K2EuGeSe5 (P21/c) by r2SCAN+rVV10 -> enthalpy of formation -1.2 eV atom⁻¹
Cs2HfF6 (P-3m1, trigonal) by r2SCAN-L -> enthalpy of formation -3.6 eV atom⁻¹
CsBa2SnS4Cl (P2_1/c, monoclinic) by DFT-PBEsol -> enthalpy of formation -1.6 eV atom⁻¹
C15 LuIr2 by DFT-PBE -> enthalpy of formation -0.8 eV atom⁻¹
Li2WO4 (R-3, rhombohedral) by revPBE -> enthalpy of formation -2.2 eV atom⁻¹ [lab value: formation enthalpy -1604 kJ/mol (trigonal)]
beryl (Be3Al2Si6O18) by r2SCAN+D3 -> enthalpy of formation -3.1 eV atom⁻¹ [lab value: formation enthalpy -9007 kJ/mol, or -3.2188 eV/atom (beryl, 298 K)]
CaF2-type CoSi2 by vdW-DF2 -> enthalpy of formation -0.1 eV atom⁻¹ [lab value: formation enthalpy -24.6 kcal/mol (298 K)]
Tl3VS4 (I-43m, cubic) by vdW-DF3-opt2 -> enthalpy of formation -0.6 eV atom⁻¹
MgB4 (Pnma, orthorhombic) by PET-MAD (a learned potential that was trained on r2SCAN), at its own relaxed structure and not DFT's -> enthalpy of formation -0.2 eV atom⁻¹ [lab value: formation enthalpy -0.2179 eV/atom (298 K)]
Rb3Ti3O(PO4)3(P2O7) (Pca2_1, orthorhombic) by revPBE+D3 -> enthalpy of formation -2.5 eV atom⁻¹
Pd3Pb (Pm-3m, cubic) by DFT-PBEsol -> enthalpy of formation -0.3 eV atom⁻¹ [lab value: formation enthalpy -118 kJ/mol (give or take 0.032, by direct synthesis calorimetry)]
MoI2 (Cmce, orthorhombic) by r2SCAN+rVV10 -> enthalpy of formation -0.4 eV atom⁻¹ [lab value: formation enthalpy -105 kJ/mol]
Ga4SnSe7 (Pc) by AM05 -> enthalpy of formation -0.6 eV atom⁻¹
CsBi3Se5 (Pnma, orthorhombic) by SCAN -> enthalpy of formation -0.6 eV atom⁻¹
TmAu3 (Pmmn, orthorhombic) by optB86b-vdW -> enthalpy of formation -0.8 eV atom⁻¹
Tl2Cu2SnS4 (Ibam, orthorhombic) by vdW-DF2 (remark: it relaxed far from the starting structure) -> enthalpy of formation -0.4 eV atom⁻¹